TiReS₃Se in P3m1 was studied in DFT (LDA), where its maximum site-projected spin moment equals 0.001 μB.

Within PBE+U, Sr2CdCr2O7 in C2/c is found to have a maximum site-projected spin moment of 1.990 μB.

Within DFT-PBE, CeRuPO in P4/nmm (at a pressure of 20 GPa) (remark: doubtful: the run may have ended in a false, metastable or unconverged electronic or spin state) is found to have a maximum site-projected spin moment of 0.000 μB.

When MnS (α, Fm-3m) is measured, the ordered moment is 5 μB (for Mn, low temperature, neutron diffraction). Within hybrid DFT (HSE06), manganese sulfide in Cmc2₁ is found to have a maximum site-projected spin moment of 4.107 μB.

Within PBE+U, Mn₂Fe₂Nb₂O₉ in P3̄c1 is found to have a maximum site-projected spin moment of 4.600 μB.

Within DFT-PBE, CdMnSSe in P3m1 (ferromagnetic (101̄0) sheets with alternating magnetization) is found to have a maximum site-projected spin moment of 4.179 μB and an energy referenced to the solution from a ferromagnetic initial guess of -124.5 meV per Mn atom.

As measured, InCrO3 (Pnma) has an ordered moment of 2.5 μB (for Cr, at 1.5 K, by neutron diffraction, on a polycrystal). Within DFT-PBE, InCrO₃ in R3c (+1% biaxial strain parallel to (101̄0)) is found to have a maximum site-projected spin moment of 2.425 μB, a total energy per atom referenced to zero strain of 1.515 meV/atom and an average in-plane stress (σ_xx + σ_yy)/2 (tensile > 0) of 2.585 GPa.

Within WC, LiMnF3 in Pccn is found to have a maximum site-projected spin moment of 4.490 μB.

BaFe₂TiO₆ in R3 was studied in DFT-PBE, where its maximum site-projected spin moment equals 3.685 μB and its harmonic average of the effective mass of holes over crystal directions equals 1.931 mₑ.

A sheet of CoCl2 (+2% uniaxial strain along a shortest lattice vector) was studied in WC, where its maximum site-projected spin moment equals 2.486 μB.

Mn₈AgO₁₃ in R3̄ was studied in DFT (r2SCAN), where its maximum site-projected spin moment equals 3.870 μB.

LaYFe₂O₆ in P4/mmm was studied in hybrid DFT (HSE06), where its maximum site-projected spin moment equals 3.980 μB.

Within hybrid DFT (HSE06), a 2D sheet of CdFeBr₄ is found to have a maximum site-projected spin moment of 3.625 μB.

Within DFT (r2SCAN), BaCo₄InO₇ in Cmc2₁ is found to have a maximum site-projected spin moment of 2.730 μB.

K2FeSe2O6 in R-3m was studied in PBE+U, where its maximum site-projected spin moment equals 3.760 μB.

Within PBE+U, zircon-type gadolinium arsenate is found to have a maximum site-projected spin moment of 6.840 μB.